[MACE-MPA-0 (machine-learned potential)] rhombohedral Co3TaLi4O8 (space group No. 166): GH = 50.57 GPa, polycrystalline Young's modulus (Hill) = 132.6 GPa, elastic constant C11 = 210.7 GPa, elastic constant C12 = 97.88 GPa, elastic constant C13 = 56.31 GPa, elastic constant C33 = 211.4 GPa
[PET-OMat-S (machine-learned potential)] rhombohedral YLiTe2 (space group No. 166): GH = 19.08 GPa, polycrystalline Young's modulus (Hill) = 47.75 GPa, elastic constant C11 = 67.32 GPa, elastic constant C12 = 18.90 GPa, elastic constant C13 = 17.21 GPa, elastic constant C33 = 49.85 GPa
[PET-OMat-S (machine-learned potential)] orthorhombic Al9HfTaTi (space group No. 42): GH = 84.48 GPa, polycrystalline Young's modulus (Hill) = 203.2 GPa, isotropic Poisson ratio (VRH) = 0.203, polycrystalline longitudinal elastic wave velocity vl = 6.418 km s⁻¹, aggregate shear-wave velocity VS = 3.918 km s⁻¹, Debye temperature from elastic wave velocities = 507.6 K
[PET-MAD-S 1.6 (machine-learned potential)] In3PAsSb (space group P3m1): GH = 24.15 GPa, polycrystalline Young's modulus (Hill) = 62.93 GPa, elastic constant C11 = 88.21 GPa, elastic constant C12 = 36.84 GPa, elastic constant C13 = 31.72 GPa, elastic constant C33 = 101.8 GPa
[MACE-MPA-0 (machine-learned potential)] orthorhombic AlCuAgPt (space group No. 47): GH = 49.24 GPa, polycrystalline Young's modulus (Hill) = 133.2 GPa, isotropic Poisson ratio (VRH) = 0.353, polycrystalline longitudinal elastic wave velocity vl = 4.404 km s⁻¹, aggregate shear-wave velocity VS = 2.100 km s⁻¹, Debye temperature from elastic wave velocities = 287.5 K
[PET-MAD-S 1.6 (machine-learned potential)] diamond-cubic Ge (space group Fd-3m): GH = 35.94 GPa, polycrystalline Young's modulus (Hill) = 89.88 GPa, elastic constant C11 = 95.33 GPa, elastic constant C12 = 42.37 GPa, elastic constant C44 = 44.09 GPa, isotropic Poisson ratio (VRH) = 0.250; vs observed: shear modulus 54.6 GPa, Young's modulus 128 GPa, C11 128.9 GPa (single crystal, 298 K), C12 48.3 GPa (single crystal, 298 K, adiabatic), C44 67.1 GPa (diamond structure), Poisson's ratio 0.28
[EAM (force field)] TiMo3 (space group Cmmm): GH = 94.24 GPa, polycrystalline Young's modulus (Hill) = 245.8 GPa, isotropic Poisson ratio (VRH) = 0.304, polycrystalline longitudinal elastic wave velocity vl = 6.207 km s⁻¹, aggregate shear-wave velocity VS = 3.293 km s⁻¹, Debye temperature from elastic wave velocities = 434.5 K
[CHGNet 0.3.0 (machine-learned potential)] orthorhombic magnesium titanate (space group No. 74): GH = 87.71 GPa, polycrystalline Young's modulus (Hill) = 226.9 GPa, isotropic Poisson ratio (VRH) = 0.294, polycrystalline longitudinal elastic wave velocity vl = 8.857 km s⁻¹, aggregate shear-wave velocity VS = 4.787 km s⁻¹, Debye temperature from elastic wave velocities = 728.1 K; vs observed: MgTiO3 (R-3): Debye temperature 687 K (from elastic constants, from the density and sound velocities measured by Liebermann); MgTiO3 (ilmenite structure, R-3): longitudinal speed of sound 8.38 km/s (polycrystal), transverse speed of sound 4.49 km/s (polycrystal)